First-principles data

formula, space group, expt., functional, remark, magnetization M [μB per atom]
W₂ErLiO₈, P2/c, -, r²SCAN, 4f moments left out, 0.00
Sn₇Pb, P-43m, -, r²SCAN, -, 0.00
CuIrY, Pnma, -, r²SCAN+rVV10, -, 0.00
Be₁₅MgSe₈S₈, Fmm2, -, r²SCANh, -, 0.00
ordered Hg₀.₈Cd₀.₂Te₀.₂Se₀.₈, R3m, -, r²SCAN+rVV10, -, 0.00
ordered Mg₀.₂Zn₀.₈Se, I-4, -, r²SCAN+rVV10, -, 0.00
CuSrTe₂, P2₁/c, -, r²SCAN, -, 0.00
CsCl-type RuSc, -, -, r²SCAN, -, 0.00
Ga₂Ca₂O₅, Pbca, -, r²SCAN, -, 0.00
Ca2Zn(PO4)2, P-1, -, r²SCAN, -, 0.00
VZrGe, I4/mmm, -, r²SCAN, -, 0.00
CaCrP₂O₈, C2/m, -, r²SCAN+U, the magnetic order is undecided, 0.17
TaVO4, I41md, -, HSE06, -, 0.33
Ac2InTe, R-3m, -, r²SCAN+rVV10, -, 0.00
W₃Sm₂Si₄, P2₁/c, -, r²SCAN, 4f moments left out, 0.00
KPbP, P63mc, -, r²SCAN+rVV10, -, 0.00
LaLi₃As₂, P-3m1, -, r²SCAN+rVV10, -, 0.00
Zr₇ZnSrO₁₆, P1, -, r²SCAN0, -, 0.00
SnTb₄Se₃, I4/mmm, -, r²SCAN+rVV10, 4f moments left out, 0.00
TiZn₁₆Si₇O₃₂, I-4, -, r²SCANh, -, 0.00
ZrAsSe, P4/nmm, -, r²SCAN, -, 0.00
Rh₂Gd, Fd-3m, "net moment = 2.33 μB/atom (roughly, by magnetic measurements)", r²SCAN, -, 2.34
AlIn₁₆Zn₇O₃₂, P-43m, -, r²SCANh, -, 0.00
rubidium diselenite, P1, -, r²SCAN, -, 0.00